| formula | symmetry | system | theory | remark | result | measured |
|---|---|---|---|---|---|---|
| NbTaMo2Si4 | Pmmm | - | DFT-PBEsol | - | cell volume per atom 14.8 Å3/atom | - |
| beta-silver orthovanadate | - | at 4 GPa | GLLB-SC | - | calculated bandgap 1.93 eV | - |
| SnGeS2Se2 | - | 2D form, uniaxial strain ε_xx = -2%, x ∥ shortest lattice vector | WC | - | E_strain 3.607 meV atom⁻¹; σ_2D (uniaxial, tensile positive) -1.498 N/m | - |
| orthorhombic Pb2HfTiO6 | Pmm2, #25 | under biaxial strain of +1% in the (001) plane, other dimensions fixed | DFT-PBEsol | without LO-TO splitting | highest optical phonon frequency at Γ 699 cm-1 | - |
| trigonal TaW3Mo2N6 | P3m1, #156 | (0001) biaxial strain, ε = +1.6% | DFT-r2SCAN | - | electronic DOS in a window of about ±0.4 eV centered on the Fermi energy 0.504 states/eV per atom; E_strain 10.58 meV atom⁻¹; avg. in-plane stress (+ = tension) 10.20 GPa | - |
| orthorhombic NbTaN2 | Imm2, #44 | - | PET-MAD-S 1.6 (machine-learned potential) | - | ΔE relative to the P-6m2 ordered structure (25% unlike pairs) -3.179 meV atom⁻¹ | - |
| rhombohedral indium | R-3m, #166 | - | DFT-PBE | doubtful: the k-mesh, or the interpolation on it, may be too coarse | electronic DOS in a window of about ±0.2 eV centered on the Fermi energy 0.494 states/eV per atom; mean Fermi velocity ⟨v_F⟩ 11.52 10⁵ m/s | - |
| monoclinic Ga2Al2SnO8 | C2/m, #12 | - | DFT-r2SCAN | - | calculated direct band gap 3.491 eV | - |
| trigonal Rb2PtC2 | P-3m1, #164 | - | DFT-PBEsol | - | calculated bandgap 1.09 eV | - |
| rhombohedral Na2HCl | R-3m, #166 | under biaxial strain of -2.4% in the (0001) plane, other dimensions fixed | DFT-PBEsol | - | total (electronic + ionic) dielectric constant 7.7 | - |
| gallium(II) selenide | - | 2D form | DFT-r2SCAN | - | ionization energy 6.07 eV | - |
| rhombohedral In3GaPAs3 | R3m, #160 | uniaxial strain ε = +1.5% along [11-20] | PET-OMAD-S+D3(BJ) (machine-learned potential) | - | E_strain 1.135 meV atom⁻¹; tension-positive uniaxial stress 1.001 GPa | - |
| rhombohedral PbSi4C5 | R3m, #160 | - | GFN1-xTB (tight binding) | - | cell volume per atom 12.3 Å3/atom | - |
| CrB-type CaSi | Cmcm | - | DFT-r2SCAN | - | electronic DOS in a window of about ±0.2 eV centered on the Fermi energy 0.370 states/eV per atom; melting point 1595 K | melting point = 1597 K (handbook value) |
| orthorhombic titanium orthosilicate | Cmmm, #65 | uniaxial strain ε = +1.6% along [100] | GW (G₀W₀@PBE) | - | calculated direct band gap 2.710 eV | - |
| orthorhombic MnCoPd2 | Pmmm, #47 | under biaxial strain of +2.4% in the (100) plane, other dimensions fixed | DFT-PBEsol | - | net spin moment 1.62 μB/atom | - |
| 1T-HfSe2 | P-3m1 | -3% biaxial strain in the (0001) plane | r2SCAN+rVV10 | - | E_strain 23.04 meV atom⁻¹; avg. in-plane stress (+ = tension) -5.051 GPa | - |
| monoclinic BiSbNb2Cl16 | C2, #5 | uniaxial strain ε = +1% along [010] | PBE+D3(BJ) | - | lattice parameter a 12.41 Å; unit-cell edge length b 15.19 Å; cell length c 7.338 Å; mass density 3.127 g/cc; average distance from each atom to its closest neighbor 2.385 Å; d_min(Sb–first shell) 2.378 Å | - |
| tetragonal TaRhCo2 | P4/mmm, #123 | - | DFT-PBEsol | - | lowest optical phonon frequency at Γ (imaginary shown as negative) 139.0 cm-1 | - |
| rhombohedral Nb3Mo3Co7 | R3m, #160 | - | MACE-MPA-0 (machine-learned potential) | - | C44 71.26 GPa | - |
| monoclinic Ti3V3C2N4 | C2/m, #12 | (001) biaxial strain, ε = -1.2% | DFT-PBE | - | lattice parameter a 9.785 Å; unit-cell edge length b 2.940 Å; cell length c 8.401 Å; mass density 5.678 g/cc; average distance from each atom to its closest neighbor 2.038 Å; d_min(Ti–first shell) 2.058 Å | - |
| tetragonal BST50 | I4mm, #107 | (100) biaxial strain, ε = +1% | DFT-PBEsol | - | E_strain 2.030 meV atom⁻¹; avg. in-plane stress (+ = tension) 2.853 GPa | - |
| monoclinic TaNb2AsO10 | Pm, #6 | - | DFT-r2SCAN | - | m_h* (harmonic average over directions) 1.721 m_0 | - |
| InGaAlAs3 | Cm | - | GFN1-xTB (tight binding) | without LO-TO splitting | highest optical phonon frequency at Γ 358 cm-1 | - |
| rhombohedral sodium hydrogen difluoride | R-3m, #166 | - | RPBE | - | cell volume per atom 13.4 Å3/atom | volume = 11.98 Å³/atom (diffraction) |
| paraelectric LN | - | at 4.5 GPa | DFT-PBEsol | - | calculated bandgap 2.64 eV | LiNbO3 (ferroelectric, R3c) at ambient pressure: optical gap = 3.78 eV (direct, optical absorption) |
| ψ-Au3In2 | - | (0001) biaxial strain, ε = +1.2% | DFT-PBE | - | out-of-plane strain ε_⊥ for the (0001) orientation -0.800 % | - |
| tetragonal BaCuNiSb2 | I-4m2, #119 | - | MACE-MPA-0 (machine-learned potential) | - | lowest optical phonon frequency at Γ (imaginary shown as negative) -57.55 cm-1 | - |
| Ge2BiSb3Te8 | - | 2D form, under an in-plane biaxial strain of +1.5% | DFT-PBE | doubtful | ionization energy 4.66 eV | - |
| tetragonal zirconium titanate | P-4m2, #115 | at 6 GPa | mBJ | - | calculated bandgap 3.47 eV | ZrTiO4 (alloy, Pbcn) at ambient pressure: band gap = 3.65 eV (diffuse reflectance at room temperature) |
| tetragonal CsGeI2Br | P4/mmm, #123 | - | PET-MAD-S 1.6 (machine-learned potential) | - | bulk modulus 21 GPa | - |
| trigonal Ge2In2O5 | P-3m1, #164 | lattice fixed to that of Ge2Ga2O5 | rev-vdW-DF2 | - | m_h* (harmonic average over directions) 0.754 m_0 | - |